First-principles data

According to r2SCAN+D3(BJ), ordered In0.5Al0.5N (space group P3m1) has a highest zone-centre vibration of the computed cell of 732.9 cm⁻¹.
According to DFT (LDA), a 2D slab of orthorhombic germanium monosulfide (1L) has a computed smallest direct gap of 1.629 eV. Experiment gives bulk GeS (Pnma) a smallest direct gap of 1.6 eV (single crystal, room-temperature absorption).
At the DFT-PBEsol level, a film, in (10-11) orientation, of LaGa2 intermetallic (~9 Å thick) shows a density of states within about 0.2 eV of the Fermi level of 0.681 states/eV per atom.
According to PBEsol+D4, ordered Zn0.5Cd0.5O (space group P4/mmm) (remark: doubtful) has a density of states within about 0.2 eV of the Fermi level of 0.041 states/eV per atom.
At the PBE+D3(BJ) level, neutral F_i in Li4NF (space group I41/a) (supercell of 24 atoms) shows a net spin moment of the cell of 1 μB and a largest spin moment on one atom of 0.111 μB.
According to DFT-PBE, a (11-20)-oriented surface of tantalum niobium carbide (TaNbC) (space group P3m1) (4.7 Å thin film) has a work function of 3.52 eV.
At the DFT-PBE level, Ca4Se3SO12 (space group Pm) shows an energy of mixing from CaSeO3 and CaSO3 in the Pnma structure of 4.039 meV/atom.
At the DFT-r2SCAN level, the (101) surface of LaRu2P2 (space group I4/mmm) (3.8 Å film) shows a density of states within about 0.2 eV of the Fermi level of 1.139 states/eV per atom.
At the DFT-PBE level, ordered Sc0.75Al0.25N (010) (space group C2/m) (6.2 Å thin film) shows an ionization energy of 3.53 eV.
At the DFT-PBEsol level, Sn3HgSeTe3 (space group Amm2) shows a computed band gap of 0.00 eV.
According to SCAN, a neutral Te-on-Se antisite in a sheet of BiSbSeTe2 (35-atom cell) has an ionization energy of 5.34 eV.
At the DFT-r2SCAN level, a (001) film of Ba2IrO4 (about 13 Å thick (on the ordered crystal's own axes), with Sr for the outermost Ba) shows a density of states within about 0.2 eV of the Fermi level of 0.519 states/eV per atom.
According to PBE+D3(BJ), Cu15Al4 intermetallic (space group P4/mmm) has a density of states within about 0.4 eV of the Fermi level of 0.300 states/eV per atom.
According to DFT-PBEsol, S_P in zinc-blende aluminum phosphide (space group F-43m) (1 of 16 replaced) has a lattice constant a of 5.460 Å, a mean distance from the doped site to its 4 nearest neighbours of 2.435 Å and a change in volume per atom of -0.583 %.
According to revPBE+D3(BJ), BiSb3Se3Te3 (space group Pm) (remark: doubtful: the gap is so narrow that the bands may be inverted) has a mean electron mass of 0.12 m_e.
According to DFT-r2SCAN, a neutral Y-on-In antisite in AuCu3-type YIn3 (space group Pm-3m) (32-atom cell, In-rich) (remark: doubtful) has a defect formation energy of 2.26 eV.